Calculated properties

1. alpha-aluminum: DFT (PBE) mean atomic volume 16.5 Å³ per atom [experiment: volume = 16.41 Å³/atom (diffraction)]
2. NbO<sub>2</sub>F (niobium dioxyfluoride) (space group P4/mmm, no. 123): r²SCAN+rVV10 mean atomic volume 15.1 Å³ per atom
3. chalcopyrite CuGaS2 (space group I-42d): r2SCAN meta-GGA mean atomic volume 18.6 Å³ per atom [experiment: volume = 18.72 Å³/atom (diffraction)]
4. Ni2Np3B2N3 (space group I4/mmm): r2SCAN meta-GGA mean atomic volume 12.4 Å³ per atom